{"formula": "PtVS4", "sg": "Cm", "case": "parallel spins", "xc": "rev-vdW-DF2", "largest on-site spin moment [Bohr magnetons]": 0.983}
{"formula": "AlFe6Si", "sg": "P-6m2", "xc": "DFT (PBEsol)", "density ρ [g/cm^3]": 7.244, "mean distance to the closest neighbouring atom [angstrom]": 2.466, "unit cell dimension a [angstrom]": 5.023, "c-axis length [angstrom]": 4.093, "average distance from the Al site to its 12 nearest neighbors [angstrom]": 2.523}
{"formula": "Hg2Zn2SSe3", "sg": "P3m1", "case": "+2.4% (0001) biaxial strain", "xc": "B3PW91", "computed Eg [eV]": 1.1}
{"formula": "C2H6Cd", "sg": "P2_1/c", "case": "external pressure of 1 GPa", "experiment": "C2H6Cd (P21/c) at ambient pressure: volume 11.16 Å³/atom (150 K, diffraction)", "xc": "PET-OMat-S+D3(BJ) (machine-learned potential)", "V/N [Å³/atom]": 9}
{"formula": "C14H12N2S4", "sg": "P-1", "xc": "DFT (r2SCAN)", "computed Eg [eV]": 0.9}
{"formula": "La2AsPO8", "sg": "I-4", "case": "-1% uniaxial strain along [100]", "xc": "hybrid DFT (HSE06)", "c-axis length [angstrom]": 11.89, "density ρ [g/cm^3]": 5.533, "mean distance to the closest neighbouring atom [angstrom]": 1.761, "shortest center-to-vertex distance in the P coordination polyhedron [angstrom]": 1.546, "longest P bond length in the first coordination shell [angstrom]": 1.546, "average transverse strain [%]": 0.403}
{"formula": "Al4Sb3Se", "sg": "Cmmm", "xc": "BEEF-vdW", "formation energy from the elements [eV/atom]": 0.0}
{"formula": "Y6CSb2S3", "sg": "C2/m", "xc": "MACE-MPA-0 (machine-learned potential)", "formation energy from the elements [eV/atom]": -1.4}
{"formula": "AgAlSe2 (silver aluminum selenide)", "sg": "I4/mcm", "case": "with the lattice vectors of NaAlSe2", "xc": "PBEsol+D3(BJ)", "near-Fermi-level density of states (DOS, window half-width ≈ 0.2 eV) [states/eV per atom]": 0.049}
{"formula": "CrCo4Ga3", "sg": "P4/mmm", "case": "at 4 GPa", "experiment": "CoCr0.25Ga0.75 (alloy) at ambient pressure: saturation moment per atom 0.35 μB (0 K, quenched, bulk magnetic measurements)", "xc": "TASK", "magnetic moment per atom [μB per atom]": 0.5}
{"formula": "Al3Ta2", "sg": "Cmcm", "experiment": "Al3Ta2 (phase not stated): formation enthalpy -94.6 kJ/mol (298 K, Knudsen effusion mass spectrometry)", "xc": "PET-MAD-S 1.6 (machine-learned potential)", "formation energy from the elements [eV/atom]": -0.3}
{"formula": "InAg2Sn4", "sg": "C2/m", "xc": "rev-vdW-DF2", "near-Fermi-level density of states (DOS, window half-width ≈ 0.2 eV) [states/eV per atom]": 0.497}
{"formula": "SnNiRu2Si2", "sg": "P4/mmm", "case": "with the lattice vectors of Ru2NiGeSi2", "xc": "SevenNet-l3i5 (machine-learned potential)", "remark": "doubtful: a control may not isolate what it is meant to, or may not be quite as described", "arithmetic mean of the Voigt and Reuss shear moduli [GPa]": 52.59, "modulus of elasticity (Hill average) [GPa]": 148.4, "second-order elastic constant C11 [GPa]": 350.2, "second-order elastic constant C12 [GPa]": 269.6, "second-order elastic constant C13 [GPa]": 241.4, "second-order elastic constant C33 [GPa]": 315.4}
{"formula": "ZnCuPt2", "sg": "Pmmm", "xc": "PET-OMAD-S (machine-learned potential)", "remark": "without LO-TO splitting", "highest optical phonon frequency at Γ [cm^-1]": 219}
{"formula": "Pt2TiSi6", "sg": "P-3m1", "xc": "DFT (LDA)", "near-Fermi-level density of states (DOS, window half-width ≈ 0.2 eV) [states/eV per atom]": 0.423}
{"formula": "Ta2Li2Se3S", "sg": "P3m1", "xc": "DFT (r2SCAN)", "formation energy from the elements [eV/atom]": -1.2}
{"formula": "Na2ThP2", "sg": "P-3m1", "xc": "r²SCAN+SOC", "V/N [Å³/atom]": 25}
{"formula": "CoFe6Ge", "sg": "P4/mmm", "xc": "DFT (PBEsol)", "computed Eg [eV]": 0.0}
{"formula": "AgScTeSe", "sg": "P2/m", "xc": "DFT (PBEsol)", "formation energy from the elements [eV/atom]": -0.9}
{"formula": "CaCuCl6", "sg": "R-3", "xc": "DFT (PBEsol)", "magnetic moment per atom [μB per atom]": 0.1}
{"formula": "Hf2Se3", "sg": "C2/m", "xc": "DFT (r2SCAN)", "density ρ [g/cm^3]": 8.753, "mean distance to the closest neighbouring atom [angstrom]": 2.631, "unit cell dimension a [angstrom]": 6.463, "unit-cell parameter b [angstrom]": 11.18, "c-axis length [angstrom]": 6.599, "angle between the a and c axes of the conventional cell [degrees]": 109.0}
{"formula": "Xe (xenon)", "sg": "Fm-3m", "xc": "rVV10", "remark": "doubtful", "harmonic average of the effective mass of holes over crystal directions [mₑ]": 1.128}
{"formula": "SbAsTe3", "sg": "C2/m", "xc": "HSE06+D3(BJ)", "computed lowest direct bandgap [eV]": 0.629}
{"formula": "Al2Ru", "sg": "Fm-3m", "case": "with the lattice vectors of PtAl2", "experiment": "unstrained Al2Ru (orthorhombic TiSi2 type, Fddd): Debye temperature 520 K (ceramic, from elastic constants, ultrasonic pulse echo)", "xc": "DFT (PBEsol)", "second-order elastic constant C44 [GPa]": 41.10, "VRH Poisson's ratio": 0.339, "longitudinal wave velocity of the polycrystalline aggregate [km/s]": 5.769, "isotropic aggregate VS [km/s]": 2.849, "Debye temperature ΘD from the average sound velocity [K]": 369.9}
{"formula": "C6H7NO3", "sg": "P2_1/m", "case": "external pressure of 1.5 GPa", "xc": "r²SCAN+D3(BJ)", "unit cell dimension a [angstrom]": 5.649, "unit-cell parameter b [angstrom]": 5.841, "c-axis length [angstrom]": 8.581, "density ρ [g/cm^3]": 1.657, "mean distance to the closest neighbouring atom [angstrom]": 1.171, "shortest center-to-vertex distance in the O coordination polyhedron [angstrom]": 1.215}
{"formula": "CdZn2Be3Se3Te3", "sg": "Cm", "xc": "DFT (r2SCAN)", "density ρ [g/cm^3]": 5.162, "mean distance to the closest neighbouring atom [angstrom]": 2.435, "unit cell dimension a [angstrom]": 7.011, "unit-cell parameter b [angstrom]": 12.16, "c-axis length [angstrom]": 7.110, "angle between the a and c axes of the conventional cell [degrees]": 109.1}
{"formula": "Ni2SrSb2", "sg": "I4/mmm", "xc": "DFT (LDA)", "near-Fermi-level density of states (DOS, window half-width ≈ 0.2 eV) [states/eV per atom]": 0.466}
{"formula": "Na2O (sodium oxide)", "sg": "P4_2/mnm", "xc": "WC", "conduction-band effective mass [mₑ]": 0.28}
{"formula": "Mg2Cd3ZnS6", "sg": "P2/m", "xc": "DFT (r2SCAN)", "V/N [Å³/atom]": 19}
{"formula": "Cd3Hg2SnSe6", "sg": "C2", "case": "with the lattice vectors of SnHg2Zn3Se6", "xc": "DFT (PBEsol)", "near-Fermi-level density of states (DOS, window half-width ≈ 0.4 eV) [states/eV per atom]": 0.145}
{"formula": "HfZr2Se6", "sg": "P-31c", "case": "+2% biaxial strain in the (0001) plane, other dimensions held", "xc": "HLE17", "conduction-band effective mass [mₑ]": 0.73}
{"formula": "Ca3CoNb2O9", "sg": "P-3m1", "xc": "optB86b-vdW", "remark": "doubtful: it includes the strain energy of another functional's geometry", "formation energy from the elements [eV/atom]": -2.8}